Task: estimate the r²SCAN with HSE06 band edges result for a Br(Se) center in Ag3PSe4 (#31) (position 2a, x/a = 0, y/b = 0.81, z/c = 0.07).
Answer: (+/0) charge transition level above the VBM 0.61 eV, (+/0) charge transition level below the CBM 0.79 eV, (0/−) charge transition level above the VBM 0.69 eV and (0/−) charge transition level below the CBM 0.71 eV

Q: What does r²SCAN+rVV10 with HSE06 band edges give for a F(Se) center in CsTmZnSe3 (#63) (Wyckoff position 8f (0, 0.38, 0.56), at the chemical potential limit most favorable to the defect)?
A: The defect formation energy at mid-gap is 1.30 eV.

Q: What does r²SCAN give for a (100) slab of BeSe (#136) (terminated by Be over Se, from the bulk band edges)?
A: The ionization energy is 6.2 eV.

Q: What does r²SCAN give for a (111) slab of YCu2O4 (#15) (terminated by Cu over O and, on the other side, terminated by O over O and YO)?
A: The surface energy γ̄ (mean of top and bottom surfaces) is 1.32 J m⁻², the occupied surface-state level above the bulk VBM is 0.25 eV and the mean tensile surface stress averaged over in-plane directions is 1.6 N/m.

Q: What does r²SCAN+U give for a neutral Va(O) center in BaV6O11 (#63) (8f (0, 0.33, 0.08), under oxygen-rich growth conditions)?
A: The formation energy E_f is 4.7 eV.

Task: estimate the r²SCAN with HSE06 band edges result for N vacancy in MgCN2 (P63/mmc).
Answer: unpaired electron count at charge +1 0.00, unpaired electron count at charge 0 1, unpaired electron count at charge -1 0.00 and unpaired electron count at charge -2 1

Task: estimate the HSE result for a (010) slab of Cs(NH3)OH (#14) (terminated by H over NH, from the bulk band edges).
Answer: ionization energy 5.6 eV

Q: What does r²SCAN give for a neutral Mg vacancy in ilmenite-type MgGeO3 (R-3) (Mg-rich)?
A: The ΔM_net is 0.0 μ_B.

Q: What does r²SCAN+rVV10 give for a self-localized hole in SrSeO3 (#14)?
A: The polaron self-trapping energy is 0.68 eV, the height of the level above the top of the valence band is 1.72 eV and the structural distortion energy ΔE_dist is 1.04 eV.

Task: estimate the r²SCAN result for the (O(C)–O(C)) defect complex in 3C-SiC (#216).
Answer: (4+/2+) charge transition level above the VBM 0.34 eV

Task: estimate the DD-RSH-CAM result for a S(O) center in thortveitite-type Zn2P2O7 (8j site at (0.22, 0.15, 0.22)).
Answer: (2+/0) charge transition level above the VBM 2.96 eV, (2+/0) charge transition level below the CBM 5.29 eV, (0/2−) charge transition level above the VBM 6.77 eV and (0/2−) charge transition level below the CBM 1.48 eV

Q: What does r²SCAN with HSE06 band edges give for Li on Sr's site in Sr6Y2Ga4O15 (C2) (site 2a at 0 0 0, in the growth that favours it most) (remark: further charges may be stable)?
A: The defect formation energy at mid-gap is 0.53 eV.

Q: What does r²SCAN give for a (021) slab of CrFe3Al2 (#65) (terminated by half a plane of Al over Fe)?
A: The displacement of surface aluminum atoms away from the middle of the slab is -0.07 Å.

Task: estimate the HSE result for a substitutionally disordered alloy of Ge0.933Zn0.067Te (#160).
Answer: calculated energy gap 0.9 eV

Q: What does r²SCAN give for a (010) slab of Sm3Ir (#62) (terminated by Sm over SmIr)?
A: The surface energy γ is 0.9 J m⁻².

Task: estimate the r²SCAN result for a (001) slab of Ti5VC3 (#12) (terminated by half a plane of C over Ti, Ti2C and V).
Answer: surface energy γ 2.7 J m⁻²

As measured, Co2MnSi (Fm-3m) has a formation enthalpy of -169 kJ/mol (at 298 K, by direct synthesis calorimetry).
Q: What does r²SCAN give for Heusler Co2MnSi (#225)?
A: The formation energy per atom is -0.5 eV per atom.

Q: What does r²SCAN+rVV10 give for a (101) slab of GeTe (#62) (terminated by Ge over Ge)?
A: The surface energy γ is 0.4 J m⁻².

Task: estimate the r²SCAN result for a (10-11) slab of Chevrel-phase LaMo6Se8 (terminated by half a plane of La over Se).
Answer: E_vac − E_F 4.5 eV

Q: What does r²SCAN+rVV10 give for a (001) slab of AgNTe2 (#65) (terminated by N over Te)?
A: The E_vac − E_F is 5.1 eV.

Q: What does r²SCAN on a learned potential's paths give for vacancy-mediated Cr self-diffusion in Ta2VCr3 (#166) (path: the easiest)?
A: The migration energy barrier is 1.39 eV.

Task: estimate the HSE result for a (001) slab of Ba2CaWO6 (#87) (terminated by CaWO4 over O, from the bulk band edges).
Answer: EA 2.0 eV

Q: What does r²SCAN+U give for SrFe2(P2O7)2 (#2)?
A: The formation energy per atom is -2.5 eV per atom.

Q: What does RPA+ on HSE06's orbitals give for interstitial Li (Li(i)) diffusion in SiO2 (α-quartz, singly positive) (remark: this method missed its lab check)?
A: The energy barrier to migration along [0 0 1] is 0.15 eV.